Computed values

Compound, Space group, System, Theory, Remark, Result, lab value
zircon-type scandium vanadate, I4_1/amd, P = 6 GPa, DFT-HSE06, -, volume 11.3 Å³ per atom, "ScVO4 (I41/amd) at ambient pressure: volume 11.79 Å³/atom (296 K, diffraction)"
NbVN, P4/nmm, -, DFT-HSE06, -, density of states within about 0.2 eV of the Fermi level 0.305 states/eV per atom; shear modulus (Hill average) 159.4 GPa; Young's modulus (Hill average) 405.8 GPa; elastic constant C11 526.5 GPa; elastic constant C12 218.7 GPa; elastic constant C13 178.2 GPa, -
MgV2Br6, C2/m, -, r2SCAN+D3(BJ), not the ground state; doubtful, hole mass (harmonic mean over directions) 4.899 m_e, -
BaMg4O5, C2/m, -, rigid-ion Morse (force field), -, bulk modulus 95 GPa, -
VF4, P21/c, -, r2SCAN+rVV10, -, net magnetic moment 0.20 μB per atom, -
Mn2B, I4/mcm, -, DFT-r2SCAN, -, lattice constant a 5.020 Å; lattice constant c 4.072 Å; density 7.811 g/cm³; mean distance to the nearest neighbour 2.110 Å; mean distance from B to its 10 nearest neighbours 2.125 Å, "a = 5.148, c = 4.208 Å (CuAl2 type, X-ray diffraction), density 7.2 g/cm³ (tetragonal, 298 K)"
AgCuPbSiTe4, I-4, -, HSEsol, -, theoretical smallest direct gap 1.586 eV; hole mass (harmonic mean over directions) 0.309 m_e, -
MgHg3ZnTe5, R3m, at 4.5 GPa, HISS, -, theoretical band gap 1.17 eV, -
Ag2Zn2In2Se5S, P1, -, r2SCANh, -, energy of mixing from AgZnInS3 and AgZnInSe3 in the Cm structure 3.504 meV/atom, -
In2CoNiSb2, R3m, -1% isotropic strain within the (10-10) plane, DFT-r2SCAN, -, "density of states within about 0.2 eV of the Fermi level 0.293 states/eV per atom; energy relative to the unstrained cell 1.989 meV/atom; mean in-plane stress, positive in tension -1.636 GPa", -
Sc3VO4Br4, Fmm2, P = 3 GPa, r2SCAN+D3(BJ), -, volume 18.3 Å³ per atom, -
ZrRuAl, Cmcm, -, MACE-MPA-0 (machine-learned potential), -, formation energy -0.62 eV per atom, -
RuPdZnGa, Pmmm, -, DFT-r2SCAN, -, resistivity at 300 K 6.6 μΩ cm, -
Cs2NaInI4, P2/m, +1% isotropic strain within the (001) plane, r2SCANh, -, theoretical smallest direct gap 3.697 eV, -
LiVF6, C2/m, "ε = +2.4% along [001], all other strain components zero", r2SCAN+D3(BJ), -, static dielectric constant 7.3, -
Ca2LaNbO6, C2/m, -, DFT-PBEsol, -, mean electronic relative permittivity 4.750; long-wavelength refractive index (mean over directions) 2.179, -